Task: estimate the r²SCAN with the gap of HSE06, with independent particles result for YIrH6 in R-3m.
Answer: extinction coefficient κ of the film at a wavelength of 193 nm 1.38 and real part of the film's complex refractive index at 193 nm 2.25

Task: estimate the r²SCAN+rVV10 result for SrSiO3 in No. 221.
Answer: mean atomic volume 9.7 A^3/atom
In the lab, SrSiO3 (C2/c) shows a volume of 14.87 Å³/atom (293 K, diffraction).

Q: What does Eliashberg theory (on r²SCAN's linear response, with PBEsol's spin-orbit correction) give for CoIrSi4 in No. 141 (spin-orbit: if heavy)?
A: The ξ0 (clean limit, r2SCAN + any SOC correction) is 130 nm, the r2SCAN pairing gap variation over the Fermi surface, with spin-orbit correction if any is 42 % and the λ⟨ω²⟩ (r2SCAN, with any SOC correction) is 452 meV².

Q: What does r²SCAN+rVV10 give for NaPbP (0001) in No. 186 (remark: may be polar)?
A: The specific surface energy is 0.44 J/m².

Task: estimate the r²SCAN+rVV10 result for Cs4HfSe4 in No. 218 (temperature: 300).
Answer: c-axis lattice thermal conductivity at 300 K from the Boltzmann transport equation with r2SCAN 0.32 W/(m·K)

Q: What does r²SCAN+rVV10 give for Cd2GeTe2Se in No. 160?
A: The mean atomic volume is 30.0 A^3/atom.

Q: What does PET-OMAD, anharmonic (SCPH), on a structure that the potential relaxed and DFT didn't give for KIrSe2 in No. 166 (temperature: 300)?
A: The σ^A (300 K, SCPH, MLIP, no zero-point motion) is 0.20.

Q: What does r2SCAN give for Sc18CO6N11 in No. 25?
A: The modulus of rigidity is 156 GPa and the tensile modulus is 373 GPa.

Task: estimate the anisotropic Eliashberg theory in r²SCAN result for Mo2TcC in R-3m (spin-orbit: if heavy).
Answer: superconducting transition temperature from anisotropic Eliashberg theory in r2SCAN, including any correction for spin-orbit coupling 15.8 K

Task: estimate the phonons alone in r²SCAN, at 300 K result for NaIn2Se2 in R-3m (spin-orbit: if heavy).
Answer: r2SCAN electron-phonon resistivity at 300 K, SOC-corrected where applicable 119.05 μΩ cm and r2SCAN electron mean free path at 300 K, including any spin-orbit correction 4.1 nm

Task: estimate the HSE06 result for YMnAsO6 in No. 149.
Answer: computed band gap 4.38 eV

Task: estimate the DD-r²SCANH with spin-orbit coupling result for MgZn2O3 in No. 44.
Answer: excess of the smallest direct bandgap over the fundamental bandgap at the DD-r2SCANH level 0.00 eV